Calculated properties

Task: estimate the r2SCAN result for CdO (F-43m) (at 3 GPa) (remark: without LO-TO splitting).
Answer: top zone-centre optical mode 361 cm-1
Measurements on CdO (rocksalt, Fm-3m) at ambient pressure find a highest zone-centre phonon of 262 cm⁻¹ (infrared measurements).